Computed values

crystal, space group, system, lab value, method, remark, result
Al3InN4(11-20), R3m, 8.0 Å thick, -, HSEsol+SOC, doubtful: it includes the strain energy of another functional's geometry, γ_surf 1.94 J/m2
Sr2Ca2MgCdP4, Cm, -, -, PBEsol, -, mean atomic volume 24.2 Å³/atom
InAgSe2, R-3m, "Be replacing In, 1 in every 7 substituted", -, HSE06, doubtful: it includes the strain energy of another functional's geometry, ΔE_sub 0.89 eV
Hg3TeSe2, Pm, -, -, HSE06, doubtful: it includes the strain energy of another functional's geometry, "energy of mixing ΔE_mix (reference states: HgSe and HgTe, both in space group R3m) 9.860 meV atom⁻¹"
VLaO4, P2_1/c, -, "band gap 3.5 eV (monoclinic monazite, powder)", GW (G₀W₀@r²SCAN), -, calculated max. energy gap near EF 5.937 eV; calculated energy of the lowest unoccupied state relative to the highest occupied state 5.937 eV
Hf4CoAg, P4/mmm, "(110) surface, 4.5 Å film", -, r2SCAN, -, net spin moment 0.25 Bohr magnetons per atom
CdAgLaP2, P3m1, "Co replacing Ag, 1 in every 9 substituted", -, WC, doubtful: it includes the strain energy of another functional's geometry, ΔE_sub 0.75 eV
Co3NbTi2(001), Imma, 17.6 Å thick, -, LDA, -, electronic density of states near the Fermi level (within about 0.2 eV) 0.852 states/eV per atom